DFT-LDA gives hexagonal CaCuP [P63/mmc] (remark: doubtful) a density of states within about 0.2 eV of the Fermi level of 0.104 states/eV per atom.
SCAN gives rhombohedral Pb3Si [R3m] a density of states within about 0.2 eV of the Fermi level of 0.223 states/eV per atom and a mean Fermi velocity of 6.724 10⁵ m/s.
LDA (VWN) gives cubic AgCu2Sn [Fm-3m] (under biaxial strain of +3% in the (111) plane) a density of states within about 0.2 eV of the Fermi level of 0.244 states/eV per atom and a mean Fermi velocity of 10.61 10⁵ m/s.
WC predicts that tetragonal AlCuNiTi [P4mm] has a density of states within about 0.2 eV of the Fermi level of 0.844 states/eV per atom, a mean Fermi velocity of 3.530 10⁵ m/s, a spin polarisation near the Fermi level of 10.71 % and a largest spin moment on one atom of 0.279 μB.
DFT-LDA gives rhombohedral NbSSe [R3m] (under biaxial strain of -1.6% in the (0001) plane) a density of states within about 0.2 eV of the Fermi level of 0.855 states/eV per atom and a mean Fermi velocity of 2.398 10⁵ m/s.
r2SCAN meta-GGA predicts that orthorhombic hafnium monosilicide [Cmmm] (lattice fixed to that of TiSi) has a density of states within about 0.2 eV of the Fermi level of 0.293 states/eV per atom.
SCAN predicts that TiW3 [C2/m] (+2% uniaxial strain along [010]) has a density of states within about 0.2 eV of the Fermi level of 0.688 states/eV per atom.
DFT (PBEsol) gives CSnZr2 MAX phase (under biaxial strain of -0.75% in the (0001) plane) a density of states within about 0.2 eV of the Fermi level of 0.402 states/eV per atom, an energy relative to the unstrained cell of 1.470 meV/atom and a mean in-plane stress, positive in tension of -1.730 GPa.
DFT-LDA predicts that CuZr [Pm-3m] (+0.5% uniaxial strain along [110]) has a density of states within about 0.2 eV of the Fermi level of 1.278 states/eV per atom, a mean Fermi velocity of 3.232 10⁵ m/s, an energy relative to the unstrained cell of 0.094 meV/atom and a uniaxial stress, positive in tension of 0.378 GPa.
PW91 predicts that monoclinic CoCu3Ni2Sn2 [Pm] (+3% [100] uniaxial strain) has a density of states within about 0.2 eV of the Fermi level of 0.601 states/eV per atom.
DFT (PBE) gives Nb4CN3 [Pm] (-1.5% biaxial strain in the (100) plane) a density of states within about 0.2 eV of the Fermi level of 0.448 states/eV per atom, an energy relative to the unstrained cell of 3.450 meV/atom and a mean in-plane stress, positive in tension of -2.796 GPa.
In the lab, Co (cubic close-packed (fcc), nanocrystalline, Fm-3m) shows an ordered moment of 1.8 μB (film, 21.6 nm, for Co, 300 K, SQUID magnetometry). r2SCAN+rVV10 gives Co [Fm-3m] a density of states within about 0.2 eV of the Fermi level of 0.650 states/eV per atom, a mean Fermi velocity of 5.401 10⁵ m/s, a spin polarisation near the Fermi level of -61.08 % and a largest spin moment on one atom of 1.886 μB.
DFT (PBEsol) gives rhombohedral AlClLiP [R3m] (lattice fixed to that of LiAlPBr) a density of states within about 0.2 eV of the Fermi level of 0.477 states/eV per atom and a mean Fermi velocity of 2.084 10⁵ m/s.
DFT (PBEsol) gives cubic RhSn [P213] (+0.5% [110] uniaxial strain) (remark: doubtful) a density of states within about 0.2 eV of the Fermi level of 0.248 states/eV per atom.
DFT (PBE) predicts that trigonal CdSeSnTe [P3m1] has a density of states within about 0.2 eV of the Fermi level of 0.060 states/eV per atom.
r2SCAN meta-GGA predicts that cubic CaLiPb2 [F-43m] has a density of states within about 0.2 eV of the Fermi level of 0.404 states/eV per atom and a mean Fermi velocity of 6.585 10⁵ m/s.